DFT results

compound	space group	case	functional	remark	result	measured
Cu	Fm-3m, No. 225	-0.8% uniaxial strain along [110]	GFN1-xTB (tight binding)	-	E_strained − E_unstrained 0.080 meV per atom; uniaxial normal stress (compression negative) -0.313 GPa	-
HfSn₂S₅Se	-	free-standing 2D crystal	DFT-PBE	-	ionization energy 6.10 eV	-
GeZnSSe	P-6m2, No. 187	at 6 GPa	rev-vdW-DF2	-	lattice constant a 3.695 Å; c-axis lattice parameter 15.21 Å; volumetric mass density 4.599 g/cm^3; average nearest-neighbor distance 2.377 Å; distance from zinc to the closest atom in its first coordination shell 2.197 Å; first-shell Zn bond distance (max.) 2.197 Å	-
intermetallic Fe₅Rh₄Ir	P4/m, No. 83	-	MACE-MPA-0 (machine-learned potential)	-	bulk modulus 201 GPa	-
ordered Ba₀.₅Sr₀.₅O	R-3m, No. 166	+2.25% shear strain between [0001] and [11-20]	PET-MAD-S 1.6 (machine-learned potential)	without LO-TO splitting	highest phonon wavenumber at q = 0 (without LO–TO splitting) 417 1/cm	-
B1 PbSe	-	-2% biaxial strain in the (001) plane	GFN1-xTB (tight binding)	-	E_strained − E_unstrained 19.78 meV per atom; average in-plane normal stress (+ tensile, − compressive) -6.393 GPa	-
Zn₃Ga₂O₆ (zinc gallium oxide)	R3m, No. 160	-	DFT-PBE	-	elastic constant C13 97.45 GPa; elastic constant C33 258.2 GPa; elastic constant C44 45.42 GPa; Poisson's ratio ν_H in the Hill approximation 0.360; longitudinal wave velocity of the polycrystalline aggregate 6.160 km/s; transverse elastic wave velocity in the polycrystal 2.878 km/s	-
ordered Hf₀.₂₅Ti₀.₇₅O₂	Cm, No. 8	-0.75% biaxial strain in the (001) plane	GFN1-xTB (tight binding)	doubtful	directionally averaged hole effective mass (harmonic mean) 3.273 mₑ	-
ordered Sr₀.₅Ca₀.₅HfO₃	P4/mmm, No. 123	-	DFT-PBEsol	-	E_f -3.41 eV atom⁻¹	-
RuPdSi₄ (ruthenium palladium silicide)	R-3m, No. 166	+1% biaxial strain in the (0001) plane, other dimensions held	MACE-MPA-0 (machine-learned potential)	doubtful: it relaxed to a cell whose proportions differ from the given one's by over 8%	E_strained − E_unstrained 3.119 meV per atom; average in-plane normal stress (+ tensile, − compressive) 3.093 GPa	-
NiAs-type MgTe	-	+2% biaxial strain in the (10-10) plane	BLYP	-	average volume per atom 29.1 A^3/atom	unstrained MgTe (P63mc): volume 33.00 Å³/atom (diffraction)
InGaTe2	I4/mcm	+2.4% biaxial strain in the (001) plane	DFT-r2SCAN	-	E_strained − E_unstrained 4.578 meV per atom; average in-plane normal stress (+ tensile, − compressive) 1.010 GPa	-
SrZrO₃ (strontium zirconium oxide)	Pnma, No. 62	-	rigid-ion Morse (force field)	-	energy relative to the Pm-3m phase -20.89 meV per atom	-
Ti3AgS3	P63/mmc	-	PET-MAD-S 1.6 (machine-learned potential)	-	average volume per atom 19.7 A^3/atom	-
wurtzite BeO	P6₃mc, No. 186	+1.6% biaxial strain in the (10-10) plane	MACE-MPA-0 (machine-learned potential)	without LO-TO splitting	highest phonon wavenumber at q = 0 (without LO–TO splitting) 845 1/cm	unstrained BeO (bromellite, P63mc): highest zone-centre phonon 1097 cm⁻¹ (Raman)
MgBi₂TiO₆ (magnesium bismuth titanium oxide)	R-3, No. 148	+1% biaxial strain in the (0001) plane	DFT-HSE06	-	calculated E_g 3.71 eV	-
NiMn2SnO6	R3	-	AM05	not the ground state	net magnetic moment μ 0.94 μB/atom	-
intermetallic RePt₂Ni	P4/mmm, No. 123	on the lattice of FePt2Ni	DFT-PBEsol	-	net magnetic moment μ 0.00 μB/atom	-
Sn2SSe	-	sheet, on the lattice of Ge2SSe	DFT-PBE	-	directionally averaged hole effective mass (harmonic mean) 0.178 mₑ	-
CuAu-ordered In₀.₅Ga₀.₅Sb	-	-	MS2	-	average volume per atom 31.3 A^3/atom	-
MoSe₂ (molybdenum selenide)	-	free-standing 2D crystal	HSEsol	-	calculated E_g 1.94 eV	-
B6P	R-3m	-1% biaxial strain in the (10-10) plane	DFT-PBEsol	-	average volume per atom 8.5 A^3/atom	-
CoSi (cobalt silicide)	Pm-3m, No. 221	on the lattice of OsSi	DFT (LDA)	-	net magnetic moment μ 0.32 μB/atom	-
ordered Ge₀.₂Si₀.₈C	R3m, No. 160	-	DFT-PBE	-	volumetric mass density 3.758 g/cm^3; average nearest-neighbor distance 1.904 Å; lattice constant a 3.125 Å; c-axis lattice parameter 38.40 Å; average Ge-site bond length (4 nearest neighbors) 1.955 Å	-